We ran DFT (r2SCAN) on Cs2PbSe2O8 (R-3m) (on the lattice of Rb2PbSe2O8) and found that its calculated smallest valence-to-conduction band gap at the same k-point is 4.730 eV.
Experiment gives Al2Te3 (hexagonal, P63mc) at ambient pressure a band gap of 2.3 eV. We ran TPSSh on dialuminum tritelluride (Al<sub>2</sub>Te<sub>3</sub>) (Cc) (under 0.5 GPa) and found that its calculated energy gap is 2.2 eV.
We ran r2SCAN+SOC on RhAlCu4 (P4/mmm) and found that its V/N is 12 Å³/atom.
We ran hybrid DFT (HSE06) on CoMn<sub>7</sub> (Fm-3m) (remark: doubtful) and found that its V/N is 17 Å³/atom.
We ran hybrid DFT (HSE06) on VRh (Pm-3m) and found that its near-Fermi-level density of states (DOS, window half-width ≈ 0.2 eV) is 0.529 states/eV per atom, its spin polarisation in the vicinity of the Fermi level is 83.40 % and its maximum local spin moment is 1.809 μ_B.
We ran r2SCAN+SOC on InMo<sub>3</sub> (P4/mmm) and found that its formation energy is 0.2 eV per atom.
When Be<sub>2</sub>CdSe<sub>4</sub>Zn (P3m1) is calculated with DFT (r2SCAN), the V/N is 21 Å³/atom.
When L11 PtPd (R-3m) is calculated with DFT-PBEsol, the V/N is 15 Å³/atom.
We ran DFT-PBEsol on C<sub>2</sub>Mn<sub>3</sub>Sn<sub>2</sub>V (P3m1) (with the lattice vectors of VMn<sub>3</sub>Ga<sub>2</sub>C<sub>2</sub>) (remark: doubtful) and found that its wavenumber of the lowest-lying optical phonon at the Brillouin zone centre (negative if imaginary) is 91.06 cm⁻¹.
We ran SevenNet-l3i5 (machine-learned potential) on barium metaniobate (BaNb<sub>2</sub>O<sub>6</sub>) (C2/m) (under uniaxial strain of -0.8% in the [001] direction) and found that its wavenumber of the lowest-lying optical phonon at the Brillouin zone centre (negative if imaginary) is 78.73 cm⁻¹.
We ran DFT (LDA) on LuO<sub>6</sub>SbZr (P312) (remark: doubtful: it includes the strain energy of another functional's geometry) and found that its formation energy is -3.0 eV per atom.
Experiment gives unstrained TeO3 (R-3c) a = 4.908, c = 13.061 Å (diffraction) and a density of 5.1 g/cm³. When β-tellurium(VI) oxide (under uniaxial strain of -0.8% in the [0001] direction) is calculated with DFT (r2SCAN), the a is 4.954 Å, the c is 12.96 Å, the mass density is 6.354 g/cc, the nearest-neighbor distance averaged over all atoms is 1.912 Å, the smallest first-neighbour distance of tellurium is 1.912 Å and the distance from tellurium to the furthest atom in its first coordination sphere is 1.912 Å.
When AsPdTi (P-62m) is calculated with hybrid DFT (HSE06) (remark: doubtful), the formation energy is -0.9 eV per atom.
In experiments on unstrained SrWO4 (I41/a), the highest zone-centre phonon is 921 cm⁻¹ (room-temperature Raman scattering). We ran DFT-PBEsol on scheelite-type strontium tungsten oxide (under uniaxial strain of -1.6% in the [110] direction) (remark: without LO-TO splitting) and found that its highest-frequency Γ mode without LO–TO splitting is 917 cm⁻¹.
When CuRhRuTa (Pmmm) is calculated with DFT (r2SCAN), the mass density is 13.30 g/cc, the nearest-neighbor distance averaged over all atoms is 2.649 Å, the a is 3.524 Å, the unit cell dimension b is 3.956 Å, the c is 4.016 Å and the mean bond length between the Rh site and its 12 nearest neighbours is 2.713 Å.
We ran PET-OMat-S (machine-learned potential) on RuSc<sub>2</sub>Zn<sub>2</sub> (I4/mmm) and found that its wavenumber of the lowest-lying optical phonon at the Brillouin zone centre (negative if imaginary) is 107.3 cm⁻¹.
We ran DFT-PBEsol on Ca<sub>6</sub>In<sub>3</sub>Ni<sub>2</sub>Pd (Cmmm) and found that its near-Fermi-level density of states (DOS, window half-width ≈ 0.4 eV) is 0.608 states/eV per atom, its VRH shear modulus G is 22.98 GPa, its Young's modulus (Voigt–Reuss–Hill average) is 59.22 GPa, its highest Γ-point phonon frequency of the simulation cell is 211.8 cm⁻¹, its excess enthalpy over a mechanical mixture of P4/mmm Ca<sub>2</sub>PdIn and P4/mmm Ca<sub>2</sub>NiIn is 2.231 meV/atom and its isotropic Poisson ratio (VRH) is 0.288.
When Nb2MoAlC2 (P63mc) is calculated with DFT (LDA), the formation energy is -0.5 eV per atom.
When Mg<sub>5</sub>S<sub>2</sub>Te<sub>4</sub>Zn (P3m1) (under biaxial strain of +1.2% in the (0001) plane) is calculated with PET-MAD-S 1.6 (machine-learned potential), the wavenumber of the lowest-lying optical phonon at the Brillouin zone centre (negative if imaginary) is 19.94 cm⁻¹.
We ran SevenNet-l3i5 (machine-learned potential) on AlGaInSc (Pmmm) and found that its V/N is 19 Å³/atom.
When AuPbZr (P-6m2) (with the lattice vectors of ZrAuGa) is calculated with WC, the near-Fermi-level density of states (DOS, window half-width ≈ 0.4 eV) is 0.572 states/eV per atom.
When Ca<sub>2</sub>PdPt (P4/mmm) is calculated with WC+SOC, the near-Fermi-level density of states (DOS, window half-width ≈ 0.2 eV) is 0.292 states/eV per atom and the mean carrier speed at the Fermi energy is 6.135 10⁵ m/s.
We ran DFT (r2SCAN) on CsGaAsH (P3m1) and found that its a is 4.140 Å, its c is 6.640 Å, its mass density is 4.693 g/cc and its nearest-neighbor distance averaged over all atoms is 2.138 Å.
We ran PBEsol+DMFT on NbNiTa (Ima2) and found that its long-time d-shell moment in the paramagnet (maximum over sites) is 0.112 μ_B, its largest instantaneous d-electron local moment is 1.747 μ_B and its mass enhancement m*/m is 1.108.